{"compound": "Sn4S7Se", "space_group": "Pm", "method": "PET-OMAD-S+D3(BJ) (machine-learned potential)", "remark": "without LO-TO splitting", "top zone-centre optical mode [1/cm]": 347}
{"compound": "antifluorite Rh2P", "method": "DFT (PBEsol)", "remark": "without LO-TO splitting", "top zone-centre optical mode [1/cm]": 336}
{"compound": "SiGe", "space_group": "Cm", "system": "(010) in-plane biaxial strain of -0.8%", "expt.": "Si0.5Ge0.5 (diamond-type random alloy, Fd-3m): highest zone-centre phonon = 490 cm⁻¹ (film, 300 K, Raman scattering)", "method": "GFN1-xTB (tight binding)", "remark": "without LO-TO splitting", "top zone-centre optical mode [1/cm]": 434}
{"compound": "CaPbZr2O6", "space_group": "P4/mmm", "method": "DFT (PBE)", "remark": "without LO-TO splitting", "top zone-centre optical mode [1/cm]": 760}
{"compound": "δ′-NbN", "method": "DFT (PBE)", "remark": "without LO-TO splitting", "top zone-centre optical mode [1/cm]": 636}
{"compound": "RuNiSi4", "space_group": "R-3m", "method": "DFT (PBEsol)", "remark": "without LO-TO splitting", "top zone-centre optical mode [1/cm]": 363}
{"compound": "CsMoIn2F6", "space_group": "Fm-3m", "method": "MACE-MPA-0 (machine-learned potential)", "remark": "without LO-TO splitting", "top zone-centre optical mode [1/cm]": 475}
{"compound": "Si3CSn2", "space_group": "P3m1", "method": "DFT (LDA)", "remark": "without LO-TO splitting", "top zone-centre optical mode [1/cm]": 722}
{"compound": "MgCdZnO3", "space_group": "P3m1", "method": "DFT (PBEsol)", "remark": "without LO-TO splitting", "top zone-centre optical mode [1/cm]": 525}
{"compound": "ZnTe", "space_group": "P6222", "expt.": "ZnTe (zinc blende, F-43m): highest zone-centre phonon = 177 cm⁻¹ (single crystal, 300 K, off-resonance Raman)", "method": "DFT (PBEsol)", "remark": "without LO-TO splitting", "top zone-centre optical mode [1/cm]": 202}
{"compound": "Ga2SeS", "space_group": "P-3m1", "expt.": "GaSe0.5S0.5 (alloy, layered hexagonal, P63/mmc): highest zone-centre phonon = 340 cm⁻¹ (Raman spectroscopy)", "method": "PBE+D3(BJ)", "remark": "without LO-TO splitting", "top zone-centre optical mode [1/cm]": 335}
{"compound": "2H-CuAlO2", "system": "(0001) in-plane biaxial strain of +2.4%", "expt.": "unstrained CuAlO2 (delafossite, R-3m): highest zone-centre phonon = 767 cm⁻¹ (powder, Raman spectroscopy)", "method": "DFT (PBEsol)", "remark": "without LO-TO splitting", "top zone-centre optical mode [1/cm]": 806}
{"compound": "LiMn2InTe4", "space_group": "I-42m", "method": "MACE-MPA-0 (machine-learned potential)", "remark": "without LO-TO splitting", "top zone-centre optical mode [1/cm]": 331}
{"compound": "SnSb2Te4", "system": "sheet, +0.8% biaxial strain in its plane", "method": "DFT (PBE)", "remark": "without LO-TO splitting", "top zone-centre optical mode [1/cm]": 160}
{"compound": "HfNb4C5", "space_group": "R-3m", "method": "PET-OMat-S (machine-learned potential)", "remark": "without LO-TO splitting", "top zone-centre optical mode [1/cm]": 636}
{"compound": "CsRbSiBrI5", "space_group": "Imm2", "method": "PET-OMAD-S (machine-learned potential)", "remark": "without LO-TO splitting", "top zone-centre optical mode [1/cm]": 308}